## SnPdS (P2$_{1}$3)
r²SCAN+rVV10 results
static dielectric constant ε$_{0}$: 37.9

## ZrTc (Pm-3m)
DFT (PBEsol) results
bulk resistivity at room temperature: 7.2 μΩ·cm

## tetragonal TiH$_{2}$
r²SCAN, quasi-harmonic to first order results
r²SCAN orientation-averaged coefficient of linear thermal expansion at 300 K: 7.2 ×10⁻⁶ K⁻¹
mean α$_{L}$ (r²SCAN, 300–1000 K): 12.7 ×10⁻⁶ K⁻¹
average Grüneisen parameter at 300 K (r2SCAN): 1.31
experiment: TiH2 (Fm-3m): linear thermal expansion coefficient = 12.53 10⁻⁶/K (powder, 303 to 673 K, in-situ EXAFS)

## NaLiN$_{6}$ (P$\bar{1}$)
DD-r²SCANH results
minimum direct energy gap less the fundamental gap with the dielectric-dependent hybrid DD-r²SCANH: 0.34 eV

## Bi$_{2}$BaLi$_{2}$ (I4/mmm)
r²SCAN+rVV10 results
volume: 27.8 Å³/atom

## Lu2RuZn (P4/mmm)
r2SCAN meta-GGA results
calculated band gap: 0.00 eV

## Ba2ZnCl6 (I4/mmm)
r²SCAN+rVV10 results
volume: 25.4 Å³/atom

## LuRb$_{3}$F$_{6}$ (C2/c)
r2SCAN meta-GGA results
formation energy from the elements: -3.55 eV/atom

## AuK$_{2}$ (I4/mmm)
r2SCAN meta-GGA results
lowest principal resistivity ρ$_{min}$ at 300 K (phonon scattering only): 36.21 μΩ·cm
resistivity anisotropy ρ$_{max}$/ρ$_{min}$: 2.37
phonon contribution to the resistivity at 77 K (Ziman formula, r2SCAN meta-GGA): 10.98 μΩ·cm
temperature coefficient of the phonon-limited resistivity at 300 K in r2SCAN: 0.336 % per K
r2SCAN Drude scattering time τ at 300 K: 13.3 fs
ħω_p (r²SCAN): 2.86 eV

## VCsO$_{3}$ (Pbcm)
r2SCAN meta-GGA results
magnetic moment: 0.00 μB per atom

## SbI$_{3}$ (Cc)
r²SCAN+rVV10 results
magnetic moment: 0.00 μB per atom

## Al$_{2}$BaTeI$_{6}$ (P1)
r²SCAN+rVV10 results
formation energy with respect to competing phases: 26 meV per atom

## Ga$_{2}$Rh$_{3}$Sr (P6/mmm)
linear response in PBEsol results
electron-phonon mass enhancement parameter λ: 0.67

## Cr$_{4}$Ag$_{3}$Rb$_{5}$O$_{16}$ (P$\bar{3}$m1)
r²SCAN+rVV10 results
volume: 15.8 Å³/atom

## RbNaHfO3 (Cmcm)
r²SCAN, of the electrons alone, at long wavelengths results
optical refractive index: 1.712
birefringence Δn: 0.130

## Cu$_{3}$S$_{2}$ (P$\bar{4}$2$_{1}$m), wavelength: 633, thickness: 200
PBEsol, from the optical spectrum results
intraband plasma frequency: 2.41 eV

## GaZn$_{5}$Nb$_{2}$ (I4/mmm)
r2SCAN meta-GGA results
formation energy from the elements: -0.28 eV/atom

## Rb2TlPb3F9 (Amm2)
r2SCAN meta-GGA results
mass density: 5.88 g cm⁻³
cohesive energy: 3.83 eV/atom

## CdCu$_{2}$La$_{2}$ (P4/mbm)
PBEsol with the coupling to phonons results
electronic specific heat coefficient γ: 18.15 mJ/(mol K²)

## LiAs (P2$_{1}$2$_{1}$2$_{1}$)
r2SCAN meta-GGA results
mass density: 3.65 g cm⁻³
cohesive energy: 2.79 eV/atom
experiment: LiAs (monoclinic, P21/c): density = 3.77 g/cm³ (X-ray)

## CsPdBr3 (Pm-3m)
HSE06+D3 results
volume: 27.8 Å³/atom

## PtScAs (F$\bar{4}$3m)
r2SCAN meta-GGA results
volume: 18.9 Å³/atom

## pyrite-type CdO$_{2}$
HSE06 hybrid DFT results
volume: 12.5 Å³/atom

## Li3SbBr6 (C2/m)
r²SCAN+rVV10 results
magnetic moment: 0.00 μB per atom

## Sc$_{2}$BaSi$_{3}$O$_{10}$ (P2$_{1}$/m)
r2SCAN meta-GGA results
r2SCAN full-QHA average linear CTE at 300 K: 5.4 ×10⁻⁶ K⁻¹
percentage of the positive CTE contribution offset by negative-Grüneisen modes at 300 K (r2SCAN): 1 %

## Ga$_{4}$PtPd (P4/mmm)
r2SCAN meta-GGA results
mass density: 9.26 g cm⁻³
formation energy with respect to competing phases: 13 meV per atom
cohesive energy: 4.05 eV/atom
D(E$_{F}$): 0.35 per eV per atom

## YCsO$_{2}$ (P6$_{3}$/mmc)
r²SCAN, of the electrons alone, at long wavelengths results
optical refractive index: 1.950
birefringence Δn: 0.043

## KNaAl2Te4 (I422)
r2SCAN meta-GGA results
ε$_{∞}$: 6.11

## Zn$_{2}$P$_{2}$Se$_{6}$ (P$\bar{3}$1m)
r²SCAN+rVV10 results
m*$_{DOS}$,e: 0.21 m_0
electron effective mass in the lightest direction: 0.15 m_0
electron effective mass in the heaviest direction: 0.45 m_0
vertical energy gap from the conduction band edge to the next band up: 1.17 eV
hole density-of-states effective mass: 1.04 m_0
m$_{h}$* along the lightest direction: 0.42 m_0

## KSbP$_{2}$Se$_{6}$ (P2$_{1}$)
r2SCAN meta-GGA results
ε$_{∞}$: 6.75

## Os$_{2}$Ge$_{3}$ (Pbcn)
r²SCAN, of the electrons alone, at long wavelengths results
optical refractive index: 4.561
birefringence Δn: 0.166

## NaTe$_{3}$ (Cmcm)
r²SCAN+rVV10 results
volume: 32.6 Å³/atom